Calculations on Au$_{4}$CuSn in Cmmm with rev-vdW-DF2 (remark: doubtful: it includes the strain energy of another functional's geometry) yield a formation energy per atom of 0.05 eV/atom.

With r²SCAN, we obtain for Hf2ZrGa3Al6 in Fmmm (+1.6% biaxial strain in the (001) plane) a N(E) within ~0.4 eV of E$_{F}$ of 0.287 states/eV per atom, an elastic strain energy of 7.880 meV per atom and a half-trace of the in-plane stress tensor (compression negative) of 4.404 GPa.

With r²SCAN, we obtain for ZnIn$_{2}$SnN$_{4}$ in I$\bar{4}$ (sheared by +4.5% between the [100] and [001] axes) a lowest zone-center optical phonon frequency (negative if imaginary) of 127.9 1/cm.

With PBEsol, we obtain for Ca$_{2}$NH in P$\bar{3}$m1 an atomic volume of 15.7 Å3/atom. When Ca2NH (Fd-3m) is measured, the volume is 16.28 Å³/atom (293 K, diffraction).